Calculated properties

In the lab, ZrS (P4/nmm) shows a = 3.55, c = 6.31 Å (tetragonal). At the r²SCAN level, ZrS in #129 shows a lattice constant a of 3.601 Å and a c-axis length of 5.549 Å. At the r²SCAN level, Cr substituting for V (6-fold site) in HfNbV2O8 in Cm (1 in 6) shows a lattice constant a of 12.55 Å, a unit-cell parameter b of 3.862 Å, a c-axis length of 6.639 Å, an average nearest-neighbor distance at the 6-coordinate dopant site of 1.998 Å and an atomic volume change ΔΩ/Ω0 of -0.249 %. At the PBEsol level, ordered Ta0.75Nb0.25Co3 in #187 shows a lattice constant a of 5.102 Å and a c-axis length of 8.196 Å. At the r²SCAN level, GaAlBSb3 in #44 shows a lattice constant a of 4.105 Å, a unit-cell parameter b of 4.122 Å, a c-axis length of 17.92 Å, a density of 5.179 g/cm^3, a mean NN distance of 2.506 Å and an average bond length from Ga to its 4 closest atoms of 2.606 Å. In experiments on CaHg2 (P6/mmm), a = 4.887, c = 3.573 Å (cell quoted from ICSD entry 58901). At the r²SCAN level, CaHg2 in #191 shows a lattice constant a of 4.924 Å and a c-axis length of 3.614 Å. According to PBEsol, a vanadium-on-Ti substitution in TiMn3Ir2Al2 in #115 (on 1 of 4 sublattice sites) (remark: doubtful) has a lattice constant a of 4.160 Å, a c-axis length of 5.886 Å, an average nearest-neighbor distance at the 8-coordinate dopant site of 2.540 Å and an atomic volume change ΔΩ/Ω0 of -0.752 %. At the r²SCAN level, TiAu2Sn in #123 shows a lattice constant a of 4.145 Å and a c-axis length of 4.246 Å. At the r²SCAN level, a Sn-on-Al substitution (Sn_Al) (site 3 of 7) in ordered Ga0.125Al0.875Sb in #156 (on 1 of 21 sublattice sites) shows a lattice constant a of 4.376 Å, a c-axis length of 28.68 Å, an average nearest-neighbor distance at the 4-coordinate dopant site of 2.866 Å and an atomic volume change ΔΩ/Ω0 of 1.213 %. According to r²SCAN, a C-on-O substitution (C_O) in SrRu2O6 in #162 (5.56% C doping) has a lattice constant a of 5.210 Å, a c-axis length of 5.310 Å, an average nearest-neighbor distance at the 2-coordinate dopant site of 1.824 Å and an atomic volume change ΔΩ/Ω0 of 1.989 %. At the r²SCAN level, ordered InAs0.75Sb0.25 in #25 shows a lattice constant a of 4.387 Å, a unit-cell parameter b of 8.816 Å and a c-axis length of 6.237 Å. At the r²SCAN level, ZrTiMo2C4 in C2/m shows a lattice constant a of 10.41 Å, a unit-cell parameter b of 3.104 Å, a c-axis length of 5.469 Å, a density of 7.219 g/cm^3, a mean NN distance of 2.152 Å and a conventional-cell β of 99.56 °. According to r²SCAN, WRhPtNi in #119 has a lattice constant a of 3.808 Å, a c-axis length of 7.556 Å, a density of 16.38 g/cm^3, a mean NN distance of 2.682 Å and a shortest interatomic distance of 2.682 Å. According to r²SCAN, a Cd-on-In substitution (Cd_In) (10-fold site) in BaIr2In9 in #191 (on 1 of 18 sublattice sites) has a lattice constant a of 8.922 Å, a c-axis length of 4.295 Å, an average nearest-neighbor distance at the 10-coordinate dopant site of 3.155 Å and an atomic volume change ΔΩ/Ω0 of -0.436 %. According to r²SCAN, a Ca-on-Ba substitution (Ca_Ba) (5-fold site) in Ba2YO3F in #129 (on 1 of 8 sublattice sites) has a lattice constant a of 4.349 Å, a c-axis length of 13.52 Å, an average nearest-neighbor distance at the 5-coordinate dopant site of 2.427 Å and an atomic volume change ΔΩ/Ω0 of -1.845 %. At the r²SCAN level, Sn5Ge9 in #44 shows a lattice constant a of 4.235 Å, a unit-cell parameter b of 4.244 Å and a c-axis length of 42.20 Å. At the r²SCAN level, La3CoAl3Sn2 in #189 shows a lattice constant a of 7.499 Å, a c-axis length of 4.503 Å, a density of 6.013 g/cm^3, a mean NN distance of 2.853 Å and a shortest interatomic distance of 2.738 Å. According to PBEsol, NaCdPS4 in #82 has a lattice constant a of 6.372 Å, a c-axis length of 9.008 Å, a density of 2.675 g/cm^3, a mean NN distance of 2.215 Å and a shortest interatomic distance of 2.052 Å. According to r²SCAN, an Ag-on-Ni substitution (Ag_Ni) in CeNi2 in #227 (on 1 of 16 sublattice sites) has a lattice constant a of 7.185 Å, an average nearest-neighbor distance at the 6-coordinate dopant site of 2.594 Å and an atomic volume change ΔΩ/Ω0 of 2.781 %. At the r²SCAN level, an As-on-Ge substitution (As_Ge) in CaYPd5Ge2 in #123 (on 1 of 8 sublattice sites) shows a lattice constant a of 4.234 Å, a c-axis length of 8.916 Å, an average nearest-neighbor distance at the 5-coordinate dopant site of 2.476 Å and an atomic volume change ΔΩ/Ω0 of -0.051 %. According to r²SCAN, a Sn-on-Sb substitution (Sn_Sb) in CrSbSe3 in #62 (on 1 of 8 sublattice sites) has a lattice constant a of 9.390 Å, a unit-cell parameter b of 3.819 Å, a c-axis length of 13.48 Å, an average nearest-neighbor distance at the 6-coordinate dopant site of 2.995 Å and an atomic volume change ΔΩ/Ω0 of -0.309 %. According to HSE06, C substituting for Si in stishovite (SiO2) in P42/mnm (1 in 16) has a lattice constant a of 4.219 Å, a c-axis length of 2.651 Å, an average nearest-neighbor distance at the 6-coordinate dopant site of 1.892 Å and an atomic volume change ΔΩ/Ω0 of 1.444 %. According to r²SCAN, Cu substituting for Ni (site 1 of 3) in Ni5AuAgIn5 in Cm (1 in 15) has a lattice constant a of 9.012 Å, a unit-cell parameter b of 5.372 Å, a c-axis length of 8.785 Å, an average nearest-neighbor distance at the 10-coordinate dopant site of 2.681 Å and an atomic volume change ΔΩ/Ω0 of 0.354 %. According to PBEsol, an Ag-on-Rh substitution (Ag_Rh) in Hf3FeRh2 in #123 (on 1 of 8 sublattice sites) has a lattice constant a of 3.176 Å, a c-axis length of 9.765 Å, an average nearest-neighbor distance at the 8-coordinate dopant site of 2.836 Å and an atomic volume change ΔΩ/Ω0 of 0.856 %. At the r²SCAN level, ordered ZnSe0.2Te0.8 in #8 shows a lattice constant a of 14.12 Å, a unit-cell parameter b of 4.267 Å and a c-axis length of 10.43 Å. At the r²SCAN level, MoBiF6 in R-3 (remark: doubtful) shows a lattice constant a of 5.387 Å. At the PBEsol level, TaNb2MoCo8 in #115 shows a lattice constant a of 4.679 Å and a c-axis length of 6.615 Å. At the r²SCAN level, La2ScRh4P3 in #115 shows a lattice constant a of 4.037 Å and a c-axis length of 10.85 Å. At the r²SCAN level, a Mg-on-Al substitution (Mg_Al) (next to 8 Al and 2 Ga) in ordered Al0.5Ga0.5 in #38 (on 1 of 15 sublattice sites) shows a lattice constant a of 8.858 Å, a unit-cell parameter b of 2.782 Å, a c-axis length of 8.631 Å, an average nearest-neighbor distance at the 10-coordinate dopant site of 2.896 Å and an atomic volume change ΔΩ/Ω0 of 0.947 %. At the r²SCAN level, Sr2Pd4As3 in C2 shows a lattice constant a of 6.105 Å, a unit-cell parameter b of 6.105 Å and a c-axis length of 10.51 Å. At the r²SCAN level, NbCo4Al in #216 shows a lattice constant a of 6.689 Å. According to r²SCAN, a Cl-on-O substitution (Cl_O) in Sc2AsO in #166 (25% Cl doping) has a lattice constant a of 3.615 Å, a c-axis length of 17.44 Å, an average nearest-neighbor distance at the 6-coordinate dopant site of 2.589 Å and an atomic volume change ΔΩ/Ω0 of 6.612 %. According to PBEsol, a P-on-S substitution (P_S) (site 1 of 2) in Ge5S2SeTe2 in #8 (10% P doping) (remark: doubtful: the k-mesh, or the interpolation on it, may be too coarse) has a lattice constant a of 28.71 Å, a unit-cell parameter b of 3.906 Å, a c-axis length of 4.221 Å, an average nearest-neighbor distance at the 3-coordinate dopant site of 2.516 Å and an atomic volume change ΔΩ/Ω0 of 0.746 %.